Task: estimate the revPBE+D3(BJ) result for the (0 1 0) face of copper dialuminide (CuAl2) (Cmmm) (17.4 Å film).
Answer: theoretical bandgap 0.00 eV
As measured, bulk CuAl2 (CuAl2 type, I4/mcm) has a band gap of 0 eV (a metal, no gap).

Task: estimate the optB88-vdW result for a (001)-cut slab of germanium dioxide (GeO2) (about 9 Å thick).
Answer: theoretical bandgap 2.01 eV

Task: estimate the PBE result for ThCr2Si2-type LaPd2As2.
Answer: theoretical bandgap 0.00 eV
When it is measured, the band gap is 0 eV (ThCr2Si2 type, collapsed tetragonal, a metal, no gap).

Q: What does HSE06@PBE give for BaTeS2 (P-421m)?
A: The theoretical bandgap is 2.00 eV.

Q: What does r²SCAN give for LiPd2Sn(1 1 0) surface (Fm-3m) (8.9 Å film)?
A: The theoretical bandgap is 0.00 eV.

Q: What does r2SCAN+D3(BJ) give for chalcopyrite zinc tin arsenide (I-42d)?
A: The theoretical bandgap is 0.41 eV.
When ZnSnAs2 (I-42d) is measured, the band gap is 0.7 eV (polycrystal, thermal gap from Arrhenius slope of high-temperature conductivity).

Q: What does HSE06 give for Pb3S2Se(11-20) surface (P-3m1) (6.3 Å film)?
A: The theoretical bandgap is 0.00 eV.

Q: What does PBE give for zinc-blende tantalum carbide(1 1 0) surface (8.5 Å film)?
A: The theoretical bandgap is 0.00 eV.

Q: What does HSE06@PBE give for hexagonal lanthanum oxysulfide(11-20) surface (P-3m1) (8.0 Å film)?
A: The theoretical bandgap is 3.77 eV.

Q: What does r2SCAN+D3(BJ) give for Cu2Al3(10-11) surface (R-3m) (9.8 Å film)?
A: The theoretical bandgap is 0.00 eV.

Task: estimate the LDA result for ordered AgAlSe1.5S0.5 (C2).
Answer: theoretical bandgap 1.29 eV

Q: What does LDA give for Zr3NbMoWN6 (Cm)?
A: The theoretical bandgap is 0.00 eV.

Q: What does PBEsol give for Ni12Al2BiSb (Fmm2)?
A: The theoretical bandgap is 0.00 eV.

Q: What does PW91 give for ordered Na0.75Li0.25H (Pm-3m)?
A: The theoretical bandgap is 3.56 eV.

Task: estimate the PBEsol result for chalcopyrite silver aluminum sulfide(1 1 0) surface (8.0 Å film).
Answer: theoretical bandgap 2.07 eV
Experiment gives bulk AgAlS2 (I-42d) a band gap of 3.13 eV (single crystal, room-temperature gap).

Q: What does PBE0@PBE give for the (0 1 0) face of sinoite (disilicon dinitride oxide) (11.0 Å film)?
A: The theoretical bandgap is 5.37 eV.

Q: What does HSE06@PBE give for the (11-20) face of aluminum nitride (AlN) (9.3 Å film)?
A: The theoretical bandgap is 4.29 eV.
Measurements on bulk AlN (wurtzite, P63mc) find a band gap of 6.2 eV (298 K).

Q: What does rVV10 give for orthorhombic barium chloride (Pnma)?
A: The theoretical bandgap is 4.96 eV.

Task: estimate the HSE06 result for ordered Hf0.5Zr0.5O2 (I41/a).
Answer: theoretical bandgap 5.97 eV

Task: estimate the optB88-vdW result for HfTiVN3 (Imm2).
Answer: theoretical bandgap 0.00 eV

Task: estimate the HSE03 result for the (0001) surface of trigonal Te (P3121) (11.9 Å film).
Answer: theoretical bandgap 0.38 eV
In the lab, bulk Te (P3121) shows a band gap of 0.33 eV (298 K).

Task: estimate the HSEsol result for antifluorite potassium sulfide(1 1 1) surface (4.3 Å film).
Answer: theoretical bandgap 2.67 eV

Task: estimate the HSE06@PBE result for the (001) surface of rock-salt MgS (Fm-3m) (7.8 Å film).
Answer: theoretical bandgap 3.87 eV

Task: estimate the rSCAN result for NaCl-type magnesium selenide.
Answer: theoretical bandgap 2.40 eV
When MgSe (zinc blende, F-43m) is measured, the band gap is 4.05 eV (300 K).

Q: What does r²SCAN give for the (0 1 0) face of nickel germanide (NiGe) (Pmmn) (8.4 Å film)?
A: The theoretical bandgap is 0.00 eV.

Q: What does rSCAN give for ordered Ga0.4Al0.6As(1 0 0) surface (I-4m2) (6.1 Å film)?
A: The theoretical bandgap is 0.56 eV.

Q: What does HSE06@PBE give for wurtzite zinc selenide(10-10) surface (P63mc) (14.0 Å film)?
A: The theoretical bandgap is 2.60 eV.
Experimentally, bulk ZnSe (wurtzite, P63mc) has a band gap of 2.83 eV (300 K, direct).

Q: What does RPBE give for rubidium tetrafluoroaluminate (RbAlF4) (P4/mbm)?
A: The theoretical bandgap is 7.60 eV.

Q: What does HSEsol give for the (0 0 1) face of silver perrhenate (AgReO4) (I41/a) (8.7 Å film)?
A: The theoretical bandgap is 3.85 eV.

Task: estimate the LDA result for InBNSb (R3m).
Answer: theoretical bandgap 0.00 eV

Q: What does HSE06@PBE give for ordered Al0.125Ga0.875P0.875Sb0.125 (Cm)?
A: The theoretical bandgap is 0.99 eV.

Task: estimate the r2SCAN+SOC result for TaZrCu(1 0 0) surface (I4mm) (5.8 Å film).
Answer: theoretical bandgap 0.00 eV